Calculated properties

Calculations on CaIn2SnBi2 (Pmc21) with OFR2 yield a DOS within ~0.4 eV of EF of 0.433 states/eV per atom. Calculations on TaW4S8Se2 (Cm, #8) with r2SCAN+D3(BJ)-ATM yield a DOS within ~0.4 eV of EF of 0.223 states/eV per atom. With HSE06, we obtain for the Ti2IrRh (001) surface (Cmcm, #63) (4.3 Å film) (remark: doubtful: it includes the strain energy of another functional's geometry) a surface energy per unit area of 2.27 J m⁻². Calculations on P_B in Ta2FeB2 (P4/mbm, #127) (1 in 12) with PBEsol yield a ΔE_sub of 0.37 eV. With r2SCAN+D3(BJ), we obtain for LaAuSTe (R-3m, #166) an atomic volume of 28.1 Å3/atom. Calculations on neutral Te_Sc (next to 3 As and 3 Te) in Sc3As2Te (P63/mmc, #194) (48-atom cell, from the pure elements) with PET-OMAD-S (machine-learned potential) yield an E_form of 4.87 eV. Calculations on Si_Ge in Ag2ZnGeTe4 (I-4, #82) (1 in 4) with r²SCAN yield a ΔE_sub of -0.09 eV. With r²SCAN, we obtain for the RbCrVCl6 (11-20) surface (P312, #149) (12.4 Å film) an electron affinity (EA) of 5.15 eV. Calculations on RbTlIn2I3Cl (Pm, #6) with PET-MAD-S 1.6 (machine-learned potential) yield a formation energy per atom of -1.05 eV per atom. Calculations on Zr8Pd5Pt3Sn2Ge2Si4 (Cm, #8) with HSE06 yield an atomic volume of 19.4 Å3/atom. With PBEsol, we obtain for a neutral Te-on-In antisite in Ba2InTe4 (P21/m) (28-atom cell) (remark: doubtful) a DOS within ~0.4 eV of EF of 0.135 states/eV per atom. Calculations on the CuPS (010) surface (Pnma, #62) (3.5 Å film) with HSE06 yield a computed energy gap of 1.91 eV. With HSE06, we obtain for Pd substituting for Co (4-fold site) in Co5B2P (Fmmm) (1 in 20) a DOS within ~0.4 eV of EF of 0.180 states/eV per atom, an electron spin polarization in an energy window around EF of 3.45 % and a largest atomic spin magnetic moment of 1.700 Bohr magnetons. Calculations on the NiAuSn3 (110) surface (P21/c, #14) (9.2 Å film) with HSE06 yield a DOS within ~0.2 eV of EF of 0.272 states/eV per atom. With r²SCAN, we obtain for La2Ni2Ga (Cmmm, #65) an atomic volume of 21.5 Å3/atom. Calculations on the ZnO (11-20) surface (R3m, #160) (6.4 Å film) with HSE06 yield an electron affinity (EA) of 3.88 eV. In experiments on ZnO (P63mc), the electron affinity is 4.38 eV ((11-20) face).